First-principles data

Q: What does optB88-vdW give for In5GaSbAs5 (P3m1)?
A: The calculated band-gap energy is 0.00 eV.

Q: What does HSE06@PBE give for Ge3Si3N8 (R3)?
A: The calculated band-gap energy is 4.31 eV.

Task: estimate the PBE result for Ba2InNbO6 (P4/mmm, No. 123) (ε_biax = +1% in the (001) plane).
Answer: calculated band-gap energy 0.32 eV

Task: estimate the SCAN result for NbV3O8 (Cmmm, No. 65) (sheared by +2.25% between the [001] and [100] axes).
Answer: calculated band-gap energy 0.00 eV

Task: estimate the r²SCAN+rVV10 result for Cr2OSI2 (Pmm2) (at 2 GPa).
Answer: calculated band-gap energy 0.58 eV

Q: What does B3LYP give for MoSeTe (R3m, No. 160) (sheared by +2.25% between the [1-100] and [11-20] axes)?
A: The calculated band-gap energy is 1.45 eV.

Task: estimate the PBE result for MgO (P6_3/mmc, No. 194).
Answer: calculated band-gap energy 2.51 eV
When MgO (rock-salt, Fm-3m) is measured, the band gap is 7.8 eV (approximate).

Task: estimate the PBEsol result for ZrGeSi2O8 (C2/m) (at 4 GPa).
Answer: calculated band-gap energy 3.03 eV

Task: estimate the GW (G₀W₀@PBE) result for Janus SnSSe (P3m1) (+1% biaxial strain in the (0001) plane).
Answer: calculated band-gap energy 1.16 eV
Experimentally, SnSSe (alloy, P-3m1) has a band gap of 1.59 eV (nanostructure, diffuse reflectance).

Task: estimate the r²SCANh result for DyTaO4 (P2/c) (-3% uniaxial strain along [010], other dimensions held) (remark: not the ground state).
Answer: calculated band-gap energy 3.91 eV

Task: estimate the PBE result for CaCuTiO4 (I4mm) (on the lattice of SrCuTiO4).
Answer: calculated band-gap energy 0.00 eV

Task: estimate the PBE result for ordered InSe0.75S0.25 (P3m1, No. 156).
Answer: calculated band-gap energy 0.40 eV

Q: What does HSE06@PBE give for pyrochlore Cd2Ta2O7?
A: The calculated band-gap energy is 3.64 eV.
Measurements on Cd2Ta2O7 (Fd-3m) find a band gap of 3.35 eV.

Task: estimate the PBE+D3(BJ) result for NaBaBi (P-62m, No. 189) (+2.25% (0001) biaxial strain, out-of-plane dimension fixed).
Answer: calculated band-gap energy 0.24 eV

Q: What does r2SCAN give for LiNiO2 (Fd-3m, No. 227)?
A: The calculated band-gap energy is 0.00 eV.
Measurements on LiNiO2 (R-3m) find a band gap of 0.4 eV (powder).

Task: estimate the r2SCAN result for a sheet of ZrNCl.
Answer: calculated band-gap energy 2.26 eV